Calculated properties

Q: What does MACE-MPA-0 (machine-learned potential) give for Hf2TiC2N (I4mm) (-4.5% [110] uniaxial strain)?
A: The E_strain is 43.27 meV atom⁻¹ and the uniaxial stress σ (positive in tension) is -28.27 GPa.

Task: estimate the r2SCAN+SOC result for Si5C4Ge (R3m) (remark: doubtful: it includes the strain energy of another functional's geometry).
Answer: formation energy per atom -0.05 eV/atom

Q: What does rev-vdW-DF2 give for PbO (Pmn2_1) ((010)-plane biaxial strain: -0.8%)?
A: The lowest zone-center optical phonon frequency (negative if imaginary) is 48.16 1/cm.

Q: What does PET-OMat-S (machine-learned potential) give for HfSiCSn (P3m1)?
A: The formation energy per atom is 0.49 eV/atom.

Task: estimate the SevenNet-l3i5 (machine-learned potential) result for ZrNa2CaS4 (Pc).
Answer: formation energy per atom -1.54 eV/atom

Task: estimate the LDA result for InNaS2 (R-3m) ((0001) biaxial strain, ε∥ = +2.4%, ε⊥ = 0).
Answer: calculated minimum direct band gap 1.839 eV

Task: estimate the HSE06@PBE result for Zn6S5Se (P3m1).
Answer: calculated band-gap energy 2.95 eV

Q: What does GW (G0W0@PBEsol) give for 4H diamond (C) (P63/mmc) (+0.8% uniaxial strain along [0001])?
A: The calculated band-gap energy is 5.85 eV.
In experiments on unstrained C (diamond, Fd-3m), the band gap is 5.5 eV.

Q: What does PBEsol give for Zr2GeSiO8 (Cmm2)?
A: The mass density is 5.365 g/cc, the average nearest-neighbor distance is 1.875 Å, the length of lattice vector a is 6.437 Å, the lattice constant b is 6.485 Å, the lattice constant c is 6.097 Å and the average Zr-site bond length (6 nearest neighbors) is 2.082 Å.

Task: estimate the PBEsol result for In3Au3Zr2 (Amm2).
Answer: cell volume per atom 19.6 Å³ per atom

Task: estimate the PBEsol result for Sc5C3N (P6_3mc) (pressure: 3 GPa).
Answer: length of lattice vector a 3.681 Å, lattice constant c 22.74 Å, mass density 3.421 g/cc, average nearest-neighbor distance 2.119 Å, shortest bond length from Sc to its first coordination sphere 2.052 Å and distance from scandium to the furthest atom in its first coordination sphere 2.295 Å

Q: What does PBE give for NiCoMo4 (R-3m) (pressure: 1.5 GPa)?
A: The cell volume per atom is 15.4 Å³ per atom.

Task: estimate the r²SCAN result for NbHf2TiO8 (P2) (ε = +1.5% along [010], all other strain components zero).
Answer: highest spin magnetic moment among all atomic sites 0.540 μB

Task: estimate the LDA result for BaSrTi2O6 (Fm-3m) (+2.4% biaxial strain in the (110) plane, other dimensions held).
Answer: average nearest-neighbor distance 2.138 Å, shortest bond length from Ti to its first coordination sphere 1.976 Å and distance from titanium to the furthest atom in its first coordination sphere 2.000 Å

Task: estimate the PBE result for CrHfN2 (Imm2) (same cell size and shape as HfMoN2).
Answer: mean density of states in a window of roughly ±0.2 eV centred on EF 0.403 states/eV per atom, spin polarization near EF -48.91 % and highest spin magnetic moment among all atomic sites 2.031 μB

Task: estimate the PBE result for Mn2ScLaO6 (P-3m1) (same cell size and shape as LuScMn2O6).
Answer: mean density of states in a window of roughly ±0.2 eV centred on EF 0.111 states/eV per atom, spin polarization near EF 24.56 % and highest spin magnetic moment among all atomic sites 3.832 μB

Q: What does GW (G0W0@PBE) give for NaNbO3 (P4mm)?
A: The calculated minimum direct band gap is 3.944 eV.
Experiment gives NaNbO3 (Pbcm) a smallest direct gap of 4.45 eV (295 K, spectroscopic ellipsometry).

Task: estimate the PBEsol result for t-ZrO2.
Answer: elastic modulus C11 372.6 GPa, elastic modulus C12 223.3 GPa, elastic modulus C13 65.36 GPa, elastic modulus C33 311.5 GPa and elastic modulus C44 34.14 GPa

Task: estimate the SevenNet-l3i5 (machine-learned potential) result for SnGe13 (Cm).
Answer: formation energy per atom 0.01 eV/atom

Task: estimate the r2SCAN+D3(BJ)-ATM result for Ga3InTeSe3 (P3m1) (under +3.6% shear between [1-100] and [11-20]).
Answer: conduction-band effective mass 0.14 mₑ

Task: estimate the MACE-MPA-0 (machine-learned potential) result for WSiC2 (P6_3mc) (-1.5% [0001] uniaxial strain).
Answer: cell volume per atom 11.6 Å³ per atom

Task: estimate the mBJ result for YLaO3 (P3m1) ((10-10) biaxial strain, ε∥ = +4.5%, ε⊥ = 0) (remark: doubtful).
Answer: hole effective mass (harmonic mean over directions) 1.792 mₑ

Task: estimate the MS2 result for an isolated sheet of PbTiSe2Te2 (same cell size and shape as TiSnSe2Te2).
Answer: mean density of states in a window of roughly ±0.2 eV centred on EF 0.421 states/eV per atom

Task: estimate the PET-OMAD-S+D3(BJ) (machine-learned potential) result for pyrite-type RuS2 (Pa-3) (pressure: 9 GPa) (remark: without LO-TO splitting).
Answer: highest optical phonon frequency at Γ 469 1/cm